First-principles data

Task: estimate the r²SCAN result for orthorhombic AgMgGaF6 (#74).
Answer: magnetization M 0.00 μB/atom

Q: What does r²SCAN+rVV10 give for monoclinic In2ZrBr6 (#14)?
A: The calculated density is 4.63 g/cm³, the decomposition energy ΔEd (compound minus competing phases) is -36 meV atom⁻¹ and the cohesive energy Ec is 3.48 eV per atom.

Task: estimate the the learned potential PET-MAD, at its own relaxed structure and not DFT's result for orthorhombic CsAgYCl5 (#46).
Answer: MLFF-relaxed volume 27.36 Å^3/atom, formation energy E_f from a purely MLIP-based relaxation -2.055 eV per atom and MLIP E_hull (MLIP-relaxed structure) 60 meV atom⁻¹

Task: estimate the rev-vdW-DF2 result for rhombohedral Zr2Be2Te (#166).
Answer: heat of formation -0.48 eV per atom

Task: estimate the GGA-PBE result for monoclinic K4LiTlSn3 (#9).
Answer: calculated density 3.50 g/cm³ and cohesive energy Ec 2.11 eV per atom

Q: What does HSE give for tetragonal Mg3PN (#140)?
A: The calculated Eg is 2.32 eV.

Task: estimate the r²SCAN+rVV10 result for orthorhombic Sr2SnCl6 (#71).
Answer: calculated density 3.39 g/cm³, decomposition energy ΔEd (compound minus competing phases) 28 meV atom⁻¹ and cohesive energy Ec 4.02 eV per atom

Task: estimate the GGA-PBE result for hexagonal NiNbSe2 (#194).
Answer: magnetization M 0.23 μB/atom

Q: What does GGA-PBE give for monoclinic Sr2GeS4 (#4)?
A: The average volume per atom is 26.2 Å^3/atom.

Q: What does r²SCAN+U linear response give for tetragonal Rb2NiPdF6 (#123) (transition: Néel)?
A: The molecular-field Néel point from a linear-response calculation is 636 K, the Curie-Weiss temperature from linear response is -578 K, the width of the magnon spectrum calculated by linear response is 237 meV and the magnon velocity from linear response is 63.5 km s⁻¹.

Task: estimate the r²SCAN+rVV10 result for orthorhombic CsGeBr2Cl (#31).
Answer: calculated density 3.91 g/cm³, decomposition energy ΔEd (compound minus competing phases) -3 meV atom⁻¹ and cohesive energy Ec 3.16 eV per atom

Task: estimate the r²SCAN+rVV10 result for β-K2Hg3Ge2S8.
Answer: G 12 GPa and Young's modulus (Y) 31 GPa

Q: What does r²SCAN give for rhombohedral UN (#166)?
A: The average volume per atom is 14.8 Å^3/atom.
As measured, UN (Fm-3m) has a volume of 14.56 Å³/atom (diffraction).

Task: estimate the GGA-PBE result for B2 LaAg.
Answer: heat of formation -0.27 eV per atom

Q: What does r²SCAN+rVV10 give for orthorhombic SrNiN (#62)?
A: The highest magnetic moment on any atom is 0.48 μB, the magnetisation μ0M is 0.00 T and the energy of the lowest non-ferromagnetic order relative to the ferromagnetic state is -8 meV per magnetic atom.

Task: estimate the PBE0 result for cubic KCaF3 (#221).
Answer: calculated lowest direct bandgap 9.23 eV, calculated density 2.58 g/cm³ and decomposition energy ΔEd (compound minus competing phases) 26 meV atom⁻¹
In experiments on KCaF3 (Pnma), the band gap is 10.86 eV and the density is 2.67 g/cm³ (single crystal, laser host, lightly Yb-doped).

Task: estimate the PET-MAD, harmonic (on a structure that the potential relaxed and DFT didn't) result for tetragonal LiMgN (#131).
Answer: MLIP-predicted lowest ω_opt(Γ) (< 0 if imaginary) 113 cm-1, maximum phonon frequency at Γ from a machine-learned interatomic potential (no NAC) 667 cm-1, lowest cell-doubling zone-boundary phonon frequency (MLIP, imaginary modes shown as negative) 60 cm-1, frequency of the most unstable phonon mode with a machine-learned interatomic potential (negative, or 0 if all modes are stable) 0 cm-1, highest phonon wavenumber calculated with a machine-learning force field 670 cm-1 and first moment of the normalised phonon DOS from a machine-learned potential 426 cm-1

Task: estimate the r²SCAN+U result for cubic Cs2NiF6 (#225).
Answer: heat of formation -2.42 eV per atom

Q: What does r²SCAN+U+rVV10 give for orthorhombic NiMn2Cl6 (#58)?
A: The largest altermagnetic splitting between spin-up and spin-down bands is 0.30 eV, the average altermagnetic spin splitting is 0.067 eV and the energy gain of the most stable altermagnetic configuration over the lowest non-altermagnetic one is 8.5 meV per magnetic atom.

Task: estimate the GGA-PBE result for trigonal BaRu2O6 (#162).
Answer: average volume per atom 15.2 Å^3/atom

Q: What does r²SCAN give for LiCuO2 (Pmmn)?
A: The heat of formation is -1.23 eV per atom.

Q: What does r²SCAN give for ScMo2Fe6Ga4 (Immm)?
A: The average volume per atom is 14.0 Å^3/atom.

Task: estimate the r²SCAN+rVV10 result for monoclinic Co2(TeO3)Cl2 (#11).
Answer: calculated density 4.65 g/cm³, decomposition energy ΔEd (compound minus competing phases) 21 meV atom⁻¹ and cohesive energy Ec 4.11 eV per atom

Q: What does r²SCAN+rVV10 give for trigonal TlBiTe2 (#164)?
A: The average volume per atom is 35.3 Å^3/atom.

Task: estimate the r²SCAN+rVV10 result for monoclinic SbAsTe4 (#4).
Answer: magnetization M 0.00 μB/atom

Q: What does r²SCAN+rVV10 give for K2CoI4 (P21/m)?
A: The heat of formation is -1.08 eV per atom.

Task: estimate the HSE result for TlLuF6 (P21/m).
Answer: calculated Eg 4.96 eV

Q: What does r²SCAN give for Cr2VO5 (Cc)?
A: The heat of formation is -2.48 eV per atom.

Q: What does r²SCAN give for monoclinic PdAuSb4 (#14)?
A: The B0 is 87 GPa.

Task: estimate the r²SCAN+U result for monoclinic Na11Ni5O16 (#8).
Answer: calculated density 4.07 g/cm³ and decomposition energy ΔEd (compound minus competing phases) 90 meV atom⁻¹

Task: estimate the r²SCAN result for hexagonal U3Ir2Si4 (#189).
Answer: average volume per atom 19.2 Å^3/atom

Q: What does r²SCAN give for trigonal ScRh2Sn2 (#164)?
A: The magnetization M is 0.00 μB/atom.